According to SevenNet-l3i5 (machine-learned potential), the (1 0 0) surface plane of KScRu2O6 (Imm2, orthorhombic) (8.4 Å film) has a γ_surf of 0.77 J/m^2.
According to r2SCAN meta-GGA, the (1 0 0) surface plane of TaVGe (P4/nmm, tetragonal) (3.6 Å film) has a γ_surf of 2.45 J/m^2.
According to r2SCAN meta-GGA, a freestanding sheet of MnPdO4 (C2/m, monoclinic) (1 layer) (remark: not the ground state) has an ionization potential of 8.21 eV.
At the PBEsol+D3(BJ) level, Na substituting for Sr (8-fold site) in beta-Sr2SiO4 (P21/c) (1 in 8) shows a net spin magnetization integrated over the cell of 1 μB and a maximum local spin moment of 0.382 μB.
At the r2SCAN+D3(BJ) level, a neutral vacancy on the S sublattice (site 1 of 3) in Zr2TiS6 (P-3m1, trigonal) (36-atom cell) shows a mean outward NN displacement Δr around the defect of 0.290 Å and a largest displacement of a host atom of 0.295 Å.
According to rev-vdW-DF2, a Si-on-C substitution (site 6 of 7) in Ta4Nb2VC7 (R3m, rhombohedral) (14.3% Si) has a density of electronic states g(E) within roughly 0.4 eV on either side of the Fermi level of 0.463 states/eV per atom.
According to r2SCAN+SOC, the (1 0 0) surface plane of SrScHfPt2 (I-4m2, tetragonal) (9.1 Å film) has an electron work function of 3.43 eV.
According to HSE06 hybrid DFT, a Ca-on-La substitution in fergusonite lanthanum niobate (C2/c, monoclinic) (1 in 4) has a computed widest band gap in the vicinity of the Fermi level of 4.730 eV, a computed energy gap between occupied and unoccupied states of 0.189 eV, a net spin magnetization integrated over the cell of 1 μB and a maximum local spin moment of 0.239 μB. Experiment gives undoped LaNbO4 (monoclinic fergusonite, C2/c) a band gap of 4.35 eV (powder, UV-vis diffuse reflectance).
According to r2SCAN+SOC, NiCuZnAl (P4mm) has a density of electronic states g(E) within roughly 0.4 eV on either side of the Fermi level of 0.340 states/eV per atom.
According to r2SCAN meta-GGA, the (010) surface of Cu2SiSeTe2 (Cmc21) (7.0 Å film) has a mean nearest-neighbor separation of 2.413 Å, a distance between the top and bottom atomic planes of the slab of 4.110 Å and a shortest nearest-neighbor distance of 2.240 Å.
According to r2SCAN meta-GGA, the (1 0 0) surface plane of Zr4N3 (I4/mmm, tetragonal) (9.1 Å film) has a mean nearest-neighbor separation of 2.226 Å, a distance between the top and bottom atomic planes of the slab of 7.026 Å and a shortest nearest-neighbor distance of 2.169 Å.
According to DFT (PBEsol), MgCd3STe3 (P3m1, trigonal) has an elastic-constant Debye temperature TD of 174.5 K.
At the DFT (PBEsol) level, the (111) surface of Nb2Ru6B (Fm-3m) (18.2 Å film) shows a density of electronic states g(E) within roughly 0.2 eV on either side of the Fermi level of 0.921 states/eV per atom.
According to r2SCAN+SOC, a neutral vacancy on the Rh sublattice (site 2 of 3) in Sr3Rh8B6 (Fmmm, orthorhombic) (34-atom cell, from the pure elements) (remark: doubtful: it includes the strain energy of another functional's geometry) has a formation energy of 2.92 eV.
At the HSE06 hybrid DFT level, a (010) thin film of W2Ga2Al7 (about 12 Å thick (on the ordered crystal's own axes), with In for the outermost Ga) shows a density of electronic states g(E) within roughly 0.2 eV on either side of the Fermi level of 0.363 states/eV per atom.
At the HSE06 hybrid DFT level, the (11-20) surface plane of CuCoS2 (R-3m, rhombohedral) (8.3 Å film) shows an ionization potential of 6.18 eV.
According to r2SCAN+SOC, a neutral vacancy on the Pd sublattice (14-fold site) in Pd3Ni3Ag2Sn4 (P2/m, monoclinic) (24-atom cell) has a density of electronic states g(E) within roughly 0.4 eV on either side of the Fermi level of 0.384 states/eV per atom.
According to r2SCAN meta-GGA, a neutral vacancy on the Sn sublattice in SrSnGeO5 (C2/c, monoclinic) (32-atom cell) has a computed widest band gap in the vicinity of the Fermi level of 1.970 eV and a computed energy gap between occupied and unoccupied states of 0.467 eV.
At the r2SCAN meta-GGA level, TaRuCu3Pt (R3m, rhombohedral) shows a computed band gap of 0.00 eV.
According to HSE06 hybrid DFT, a neutral Ba-on-Ga antisite defect (site 2 of 5) in ordered BaIn0.5Ga3.5 (P-4m2, tetragonal) (30-atom cell) has a density of electronic states g(E) within roughly 0.4 eV on either side of the Fermi level of 0.241 states/eV per atom.
According to DFT-LDA, the (1 1 0) surface plane of HfMoN (P4/nmm, tetragonal) (9.0 Å film) has a density of electronic states g(E) within roughly 0.2 eV on either side of the Fermi level of 0.390 states/eV per atom.
At the HISS level, a Bi-on-Mg substitution (site 2 of 2) in ordered Mg0.75Hg0.25S (Pmn2_1, orthorhombic) (1 in 12) shows a computed energy gap between occupied and unoccupied states of 1.355 eV, a net spin magnetization integrated over the cell of 1 μB and a maximum local spin moment of 0.344 μB.
At the HISS level, a Ru-on-Ta substitution (site 1 of 3) in HfZr2Ta3N6 (P3m1, trigonal) (1 in 12) shows a density of electronic states g(E) within roughly 0.4 eV on either side of the Fermi level of 0.223 states/eV per atom.
At the DFT (PBEsol) level, the (10-10) surface plane of AgGa3Al (P6_3mc, hexagonal) (7.7 Å film) shows a γ_surf of 0.78 J/m^2.